HgAgCuSiTe4 (#82) / DFT (r2SCAN) / average volume per atom 29.7 A^3/atom
CdAgNaSiTe4 (#82) / PET-OMat-S (machine-learned potential) / lowest zone-centre optic mode frequency (negative when imaginary) 17.63 cm-1
ordered GaP0.75Sb0.25 (#121), on the lattice of In4P3Sb / hybrid DFT (HSE06) / calculated bandgap energy 0.19 eV
ScZrLa2Ge2 (#71), at 4 GPa / hybrid DFT (HSE06) (remark: without LO-TO splitting) / highest-frequency Γ mode without LO–TO splitting 258 cm-1
ordered ZnSe0.25Te0.75 (#156) / DFT-PBEsol / average volume per atom 26.5 A^3/atom
GaZn2AgO4 (#121) / SevenNet-0 (machine-learned potential) / single-crystal elastic constant C44 38.89 GPa / ν (Hill average) 0.389 / polycrystalline longitudinal sound velocity 5.155 km s⁻¹ / speed of sound (shear waves, polycrystal) 2.198 km s⁻¹ / Debye temperature from elastic constants 312.9 K
Sn2Au (#12) / mBEEF (remark: doubtful: it relaxed to a cell whose proportions differ from the given one's by over 8%) / average volume per atom 23.4 A^3/atom [observed: Sn2Au (Pbca): volume = 23.72 Å³/atom (diffraction)]
In3Ir2 (#164) / DFT (r2SCAN) / ρλ along the c-axis 17.18 10⁻¹⁶ Ω m²
Ga3Li3SSe5 (#8) / r2SCAN+D3(BJ) / mass per unit volume 4.120 g/cm3 / mean nearest-neighbour distance 2.406 Å / length of lattice vector a 14.11 Å / unit cell dimension b 3.719 Å / cell length c 11.89 Å / cell angle beta (conventional cell) 121.9 °
ε-Cu3Sn (Pmmn) / optB88-vdW / density of states within about 0.2 eV of the Fermi energy 0.263 states/eV per atom
AgNa2F3 (#71) / DFT (r2SCAN) / conduction-band effective mass 0.56 mₑ
Zn3Hg2CdTe6 (#25) / PET-OMat-S+D3(BJ) (machine-learned potential) / average volume per atom 31.4 A^3/atom